In the lab, NaI (Fm-3m) shows a volume of 33.90 Å³/atom (diffraction). According to optB86b-vdW, rock-salt sodium iodide has a mean atomic volume of 33.3 Å^3/atom.
According to r2SCAN, KYbW (KYbW2O8) (#15) has a mean atomic volume of 12.9 Å^3/atom.
As measured, Ge (Fd-3m) has a volume of 22.63 Å³/atom (298 K, diffraction). At the SCAN level, germanium (Ge) shows a mean atomic volume of 22.8 Å^3/atom.
When PbBi2S4 (Pnma) is measured, the volume is 24.86 Å³/atom (diffraction). At the PBE0 level, PbBi2S4 (Pnma) (remark: it relaxed far from the starting structure) shows a mean atomic volume of 26.2 Å^3/atom.